{"compound": "RbTlI2", "space_group": "R-3m, rhombohedral", "system": "(10-10) surface, 4.3 Å thick layer", "method": "N12-SX", "theoretical band gap [eV]": 2.55}
{"compound": "BaFeSi3", "space_group": "I4mm, tetragonal", "system": "(100) surface, 8.5 Å thick layer", "method": "r²SCAN", "theoretical band gap [eV]": 0.00}
{"compound": "Ti2N", "space_group": "P-31m, trigonal", "method": "HSE", "theoretical band gap [eV]": 0.00}
{"compound": "IrIn2O6", "space_group": "P42/mnm", "system": "(001) surface, 9.8 Å film", "method": "HSE", "theoretical band gap [eV]": 1.21}
{"compound": "Hf3Se", "space_group": "Cmcm, orthorhombic", "system": "(010) surface, 10.2 Å thick layer", "method": "HSE", "theoretical band gap [eV]": 0.00}
{"compound": "Ti3MoC3", "space_group": "Cmcm, orthorhombic", "method": "HSE12s", "theoretical band gap [eV]": 0.00}
{"compound": "HfSSe", "space_group": "Cm, monoclinic", "method": "HSE06+D3", "theoretical band gap [eV]": 1.37}
{"compound": "Mg2FeGa3", "space_group": "Cmcm, orthorhombic", "system": "(110) surface, 9.0 Å thick layer", "method": "HSE", "theoretical band gap [eV]": 0.00}
{"compound": "YPt5Al2", "space_group": "I4/mmm, tetragonal", "method": "HSE", "theoretical band gap [eV]": 0.00}
{"compound": "BeCdSnPbAs4", "space_group": "C2, monoclinic", "method": "LAK", "theoretical band gap [eV]": 0.26}
{"compound": "LiBaBiI6", "space_group": "P312, trigonal", "method": "r²SCAN", "theoretical band gap [eV]": 2.97}
{"compound": "NbPtGe", "space_group": "Pnma", "system": "(001) surface, 15.0 Å film", "method": "HSE", "theoretical band gap [eV]": 0.00, "experiment": "bulk NbPtGe (Pnma): band gap 0 eV (metallic, no gap)"}
{"compound": "In4Sn5", "space_group": "C2/m, monoclinic", "system": "(010) surface, 9.6 Å thick layer", "method": "HSE", "theoretical band gap [eV]": 0.00}
{"compound": "Mo2O3", "space_group": "R-3c", "system": "(11-20) surface, 9.3 Å film", "method": "HSE", "theoretical band gap [eV]": 0.00}
{"compound": "Cs4ZnCd3As4", "space_group": "I-42m, tetragonal", "method": "M06-2X", "theoretical band gap [eV]": 3.00}
{"compound": "NbPd", "system": "(100) surface slab, thickness t ≈ 9 Å (ordered-cell indices)", "method": "HSEsol", "theoretical band gap [eV]": 0.00}
{"compound": "Co2Ag", "space_group": "P-3m1, trigonal", "method": "HISS", "theoretical band gap [eV]": 0.00}
{"compound": "Li2Ba2PSb", "space_group": "P-6m2, hexagonal", "method": "HSE", "theoretical band gap [eV]": 1.33}
{"compound": "TaNbInC", "space_group": "P-6m2, hexagonal", "system": "(11-20) surface, 6.3 Å thick layer", "method": "HISS", "theoretical band gap [eV]": 0.00}
{"compound": "MgLa2Y", "space_group": "I-4m2, tetragonal", "system": "(100) surface, 9.9 Å thick layer", "method": "HISS", "theoretical band gap [eV]": 0.00}
{"compound": "CrW7B8", "space_group": "C2, monoclinic", "method": "BEEF-vdW", "theoretical band gap [eV]": 0.00}
{"compound": "HfTa3WC5", "space_group": "I4mm, tetragonal", "system": "(110) surface, 4.5 Å thick layer", "method": "HSE", "theoretical band gap [eV]": 0.00}
{"compound": "Y3ZnN", "space_group": "Cmcm, orthorhombic", "system": "(100) surface, 7.0 Å thick layer", "method": "BEEF-vdW", "theoretical band gap [eV]": 0.00}
{"compound": "AgCuGeSe3", "space_group": "Cc", "system": "(010) surface, 6.0 Å film", "method": "r²SCAN", "theoretical band gap [eV]": 0.00}
{"compound": "In2PAs", "space_group": "Pmn21", "system": "(010) surface, 17.0 Å film", "method": "HSE", "theoretical band gap [eV]": 1.29}
{"compound": "Ti6NiAg3Al2", "space_group": "I4mm, tetragonal", "method": "HSE", "theoretical band gap [eV]": 0.00}
{"compound": "TiRhCu", "space_group": "I4mm, tetragonal", "system": "(110) surface, 6.7 Å thick layer", "method": "vdW-DF3-opt2", "theoretical band gap [eV]": 0.00}
{"compound": "K5H3F2", "space_group": "C2/m, monoclinic", "system": "(110) surface, 14.6 Å thick layer", "method": "GGA-PBEsol", "theoretical band gap [eV]": 2.59}
{"compound": "TiBi2", "space_group": "Fddd, orthorhombic", "system": "(100) surface, 7.2 Å thick layer", "method": "HSE", "theoretical band gap [eV]": 0.00}
{"compound": "Au2Zn3", "space_group": "P-3m1, trigonal", "system": "(10-10) surface, 11.1 Å thick layer", "method": "GAM", "theoretical band gap [eV]": 0.00}
{"compound": "Hf2VS4Te2", "space_group": "C2/m, monoclinic", "method": "DFT-LDA", "theoretical band gap [eV]": 0.00}
{"compound": "PdNiGeSi", "space_group": "Pmc21, orthorhombic", "method": "r²SCAN", "theoretical band gap [eV]": 0.00}